{"formula": "HfGaS2", "sg": "R-3m, #166", "xc": "MS1", "V/N [Å³/atom]": 23.7}
{"formula": "Fe5Al3", "sg": "Cmmm, #65", "case": "+0.75% strain applied along the [001] axis", "xc": "BEEF-vdW", "net spin moment [μ_B/atom]": 0.95}
{"formula": "LiH3O2", "sg": "C2/m, #12", "case": "(001) in-plane biaxial strain of -0.75%", "xc": "LDA", "conduction-band effective mass [m₀]": 0.53}
{"formula": "Ir4HgGa3", "sg": "P4/mmm, #123", "xc": "r2SCAN", "E_f [eV per atom]": -0.15}
{"formula": "Ba2CoNiSb2", "sg": "P-6m2, #187", "xc": "rev-vdW-DF2", "net spin moment [μ_B/atom]": 0.23}
{"formula": "C5H4O3", "sg": "P21/c, #14", "case": "at 2 GPa", "xc": "r2SCAN+D3(BJ)", "V/N [Å³/atom]": 8.6, "measured": "C5H4O3 (P21/c) at ambient pressure: volume = 10.32 Å³/atom (293 K, diffraction)"}
{"formula": "SrScAgTe3", "sg": "Cmcm, #63", "xc": "PBEsol", "K0 [GPa]": 44}
{"formula": "NbSnPtS6", "sg": "P3m1", "case": "at 4 GPa", "xc": "r2SCAN+rVV10", "mean density of states in a window of roughly ±0.2 eV centred on EF [states/eV per atom]": 0.253}
{"formula": "Sr2HfPtO6", "sg": "Fm-3m, #225", "case": "at 10 GPa", "xc": "TASK", "theoretical electronic band gap [eV]": 2.64}
{"formula": "Pb6S5Se", "sg": "C2/m", "case": "+0.8% uniaxial strain along [100]", "xc": "HSE06", "d_max from Se to its first coordination shell [Å]": 3.064, "average transverse strain [%]": -0.238}
{"formula": "RbKCu2C4", "sg": "P-4m2, #115", "case": "at 6 GPa", "xc": "r2SCAN", "V/N [Å³/atom]": 18.6}
{"formula": "Cd3Bi2S2Cl8", "sg": "C2/m, #12", "xc": "PBE0@PBE", "theoretical lowest direct bandgap [eV]": 4.474}